Simulation summary

Task: estimate the HISS result for stannite copper cadmium tin selenide.
Answer: calculated largest spacing between adjacent energy levels near the Fermi level 1.194 eV and calculated highest occupied to lowest unoccupied eigenvalue gap 1.194 eV
Experimentally, it has a band gap of 0.96 eV.

Q: What does DFT-r2SCAN give for Sb substituting for Te in Pb4SSe2Te [P2/m] (1 in 4)?
A: The calculated largest spacing between adjacent energy levels near the Fermi level is 0.270 eV and the calculated highest occupied to lowest unoccupied eigenvalue gap is 0.000 eV.

Q: What does DFT-r2SCAN give for GeGa4Se7 [Pc, no. 7]?
A: The calculated largest spacing between adjacent energy levels near the Fermi level is 2.043 eV and the calculated highest occupied to lowest unoccupied eigenvalue gap is 2.043 eV.

Q: What does DFT-HSE06 give for a Sn_Bi center (3-fold site) in Bi2Te2S [P-1, no. 2] (1 out of 12) (remark: doubtful: this method may have relaxed the cell to another structure than the given one)?
A: The calculated largest spacing between adjacent energy levels near the Fermi level is 0.563 eV.
Measurements on undoped Bi2Te2S (R-3m) find a band gap of 0.22 eV (polycrystal, from the Seebeck coefficient against temperature).

Task: estimate the DD-RSH-CAM result for a Ca_Ba center in Ba2CdWO6 [I4/m, no. 87] (1 out of 6).
Answer: calculated largest spacing between adjacent energy levels near the Fermi level 5.680 eV and calculated highest occupied to lowest unoccupied eigenvalue gap 5.680 eV

Task: estimate the DFT-HSE06 result for a Cu_i⁰ center in In3Ga5P2As6 [P1, no. 1] (32-atom supercell).
Answer: calculated largest spacing between adjacent energy levels near the Fermi level 0.724 eV and calculated highest occupied to lowest unoccupied eigenvalue gap 0.000 eV

Q: What does DFT-HSE06 give for Li6Nb2PO6 [P1, no. 1] (distant pair) (remark: doubtful)?
A: The calculated largest spacing between adjacent energy levels near the Fermi level is 1.151 eV.

Q: What does GW (G0W0 from PBEsol) give for chalcopyrite-type zinc germanium phosphide?
A: The calculated largest spacing between adjacent energy levels near the Fermi level is 1.728 eV and the calculated highest occupied to lowest unoccupied eigenvalue gap is 1.728 eV.
In experiments on it, the band gap is 2.2 eV (chalcopyrite, 0 K, direct).

Task: estimate the HISS result for Se substituting for Br (5-fold site) in K2NiBr5 [I4mm] (1 in 20) (remark: doubtful).
Answer: calculated largest spacing between adjacent energy levels near the Fermi level 1.327 eV

Q: What does DFT-r2SCAN give for AcZnPO [R-3m]?
A: The calculated largest spacing between adjacent energy levels near the Fermi level is 1.210 eV and the calculated highest occupied to lowest unoccupied eigenvalue gap is 1.210 eV.

Task: estimate the AK13 result for CrVP2O8F2 [P-1, no. 2].
Answer: calculated largest spacing between adjacent energy levels near the Fermi level 0.495 eV and calculated highest occupied to lowest unoccupied eigenvalue gap 0.000 eV

Q: What does DFT-HSE06 give for AgRhF4 [P21/c]?
A: The calculated largest spacing between adjacent energy levels near the Fermi level is 2.495 eV and the calculated highest occupied to lowest unoccupied eigenvalue gap is 2.495 eV.